Calculations on tetragonal Zr₂PdAs₃ [#115] with r2SCAN yield a density of states within about 0.4 eV of the Fermi energy of 0.402 states/eV per atom. With r2SCAN, we obtain for tetragonal BaMgAg [#139] a ρ_ab (phonon-limited, 300 K) of 25.31 μΩ-cm, a phonon resistivity ρ_ph parallel to c at T = 300 K of 109.1 μΩ-cm, an electron-phonon coupling constant λ of 0.593 and a 300 K electron mean free path of 6.309 nm. With HSE06, we obtain for cubic BaSrPb [#216] a formation energy of -0.6 eV per atom. Calculations on tetragonal Cd₄S₃Se [#139] (-2% uniaxial strain along [100]) with r2SCAN yield a minimum optical phonon frequency ω_min at the Γ point (imaginary modes negative) of 48.81 1/cm. With rVV10, we obtain for hexagonal TiMoS₂Te₂ [#187] a minimum optical phonon frequency ω_min at the Γ point (imaginary modes negative) of 29.88 1/cm. With PBEsol, we obtain for HfTa3Nb2C6 [P3m1] an incompressibility of 320 GPa. With PET-OMat-S (machine-learned potential), we obtain for orthorhombic InAl₃PSb₃ [#25] a Debye temperature Θ_D from the average sound velocity of 270.3 K. With PBEsol+SOC, we obtain for monoclinic Fe₃Co₂Ni [#10] a net spin moment of 2.0 Bohr magnetons per atom. Calculations on B1 yttrium nitride (+1.5% biaxial strain in the (001) plane) with PBEsol yield a minimum optical phonon frequency ω_min at the Γ point (imaginary modes negative) of 126.0 1/cm. Calculations on tetragonal Cu₂HgTiSe₄ [#121] with r2SCAN yield a crystallographic density D_x of 6.138 g/cm³, a nearest-neighbor distance averaged over all atoms of 2.449 Å, an a of 5.760 Å, a unit-cell parameter c of 11.28 Å and an avg. NN distance at the Ti site (4 neighbors) of 2.420 Å. With mBEEF, we obtain for Al4NAs3 [Amm2] (+0.5% biaxial strain in the (001) plane) (remark: doubtful: the average over energy may be far from the value at the Fermi level itself, and can even change the other way) a density of states within about 0.2 eV of the Fermi energy of 0.059 states/eV per atom. Calculations on rhombohedral Cd₃Mg₂Te₅ [#160] with HSE06 yield a calculated lowest direct bandgap of 1.935 eV. When Cd0.6Mg0.4Te (alloy, F-43m) is measured, the band gap is 2.35 eV (film, 5 K).